DFT results

compound & space group & system & measured & theory & remark & calculated band gap [eV] \\
\hline
Li$_{2}$IrO$_{3}$ & C2/m, #12 & +3% uniaxial deformation along [001] & - & HSE06@PBE & doubtful: the step to a band edge, which was taken from another method's bands, may not hold here & 1.62 \\
AlBN$_{2}$ & P$\bar{6}$m2, #187 & - & - & PBEsol+D3(BJ) & - & 2.15 \\
MgSnS2 & P4/nmm & at 4 GPa & - & GLLB-SC & - & 1.27 \\
AgBiCrMoO$_{8}$ & I$\bar{4}$, #82 & -3% biaxial strain parallel to (110), zero out-of-plane strain & - & PBE & - & 1.25 \\
Ba4GaTaO8 & C2/m & +1.2% uniaxial strain along [100] & - & PBE & - & 3.15 \\
MnNiB2P2 & P1 & on the lattice of MnIrB2P2 & - & PBEsol & - & 0.00 \\
zincblende InP & F$\bar{4}$3m, #216 & +2.4% uniaxial deformation along [001] & unstrained InP (cubic (-43m), F-43m): band gap 1.35 eV & GW (G₀W₀@PBE) & - & 1.06 \\
zincblende AlAs & F$\bar{4}$3m, #216 & - & band gap 2.16 eV (298 K) & rSCAN & - & 1.80 \\
In$_{3}$Ga$_{3}$Se$_{5}$Te & Cm, #8 & - & - & HSE06@PBE & - & 1.04 \\
double perovskite Sr2FeCoO6 & Fm-3m & - & - & PBEsol & - & 0.00 \\
AlB$_{2}$N$_{3}$ & Cm, #8 & under 6 GPa & - & PBE+D2 & - & 3.00 \\
CO2 & P6322 & - & - & PBE & - & 5.46 \\
InGaSeTe & P4/mmm & - & - & LDA & - & 0.00 \\
Sn$_{2}$ZnO$_{3}$ & Cmm2, #35 & - & - & PBE0@PBE & - & 1.74 \\
Janus SnSSe & P3m1, #156 & under 2 GPa & SnSSe (alloy, P-3m1): band gap 1.59 eV (nanostructure, diffuse reflectance) & GW (G₀W₀@PBE) & - & 1.13 \\
Y$_{3}$InN$_{4}$ & R$\bar{3}$m, #166 & - & - & PBEsol & - & 0.84 \\